Calculated properties

As5 Ga5 In2 Sb2 (space group R3m, No. 160) was studied in r2SCAN, where its mean atomic volume equals 26 Å³ per atom. Within LDA, In1 Sb1 Se1 Te2 (space group R3m, No. 160) (at 2 GPa) is found to have a mean atomic volume of 27 Å³ per atom. In the lab, Mg3 O8 P2 (P21/c) shows a volume of 12.24 Å³/atom (296 K, diffraction). Mg3 O8 P2 (space group Cmce, No. 64) was studied in PET-OMat-S (machine-learned potential), where its mean atomic volume equals 10 Å³ per atom. Within MEAM (force field), Co1 Pt7 (space group Fm3̄m, No. 225) (-2% biaxial strain in the (001) plane) is found to have a mean atomic volume of 15 Å³ per atom. Ag9 Cu1 (space group P4/m, No. 83) was studied in PET-OMAD-S (machine-learned potential), where its mean atomic volume equals 16 Å³ per atom. Experiment gives Al1 Li1 O2 (P41212) a volume of 10.52 Å³/atom (diffraction). Within CHGNet 0.3.0 (machine-learned potential), Al1 Li1 O2 (space group P6₃/mmc, No. 194) is found to have a mean atomic volume of 10 Å³ per atom. Bi2 Fe1 O6 Ru1 (space group P4/mmm, No. 123) (at 10 GPa) was studied in r2SCAN, where its mean atomic volume equals 12 Å³ per atom. Within N12, Ag2 Mg1 Si1 Te4 (space group I4̄2m, No. 121) (-0.5% uniaxial strain along [110]) is found to have a mean atomic volume of 31 Å³ per atom. Experimentally, unstrained CaSiO3 (P-1) has a volume of 12.56 Å³/atom (diffraction). cubic CaSiO₃ perovskite (space group Pm3̄m, No. 221) (-1.5% biaxial strain in the (001) plane) was studied in PBEsol, where its mean atomic volume equals 9 Å³ per atom. In experiments on KO2Cl (Cmcm), the volume is 18.07 Å³/atom (293 K, diffraction). Within PBEsol, KO2Cl (space group Cmcm) is found to have a mean atomic volume of 18 Å³ per atom. Nb5 Se4 (space group I4/m, No. 87) was studied in r2SCAN, where its mean atomic volume equals 19 Å³ per atom. Ca5 Cu4 Pd1 (space group P4/mmm, No. 123) was studied in LDA, where its mean atomic volume equals 20 Å³ per atom. Within PET-OMat-S (machine-learned potential), Pb1 Ti5 (space group Cmmm, No. 65) is found to have a mean atomic volume of 18 Å³ per atom. Measurements on unstrained In2 O3 (R-3c) find a volume of 12.61 Å³/atom (diffraction). Within HSE06, In2 O3 (space group Cmc2₁, No. 36) (-1.5% biaxial strain in the (001) plane) is found to have a mean atomic volume of 19 Å³ per atom. Co2 Cr1 (space group Cmcm, No. 63) (+2% biaxial strain in the (001) plane) was studied in HSE06, where its mean atomic volume equals 10 Å³ per atom. Within PET-MAD-S 1.6 (machine-learned potential), Ba6 Mo1 O12 W1 (space group R3̄, No. 148) (+2% biaxial strain in the (10-10) plane) is found to have a mean atomic volume of 19 Å³ per atom.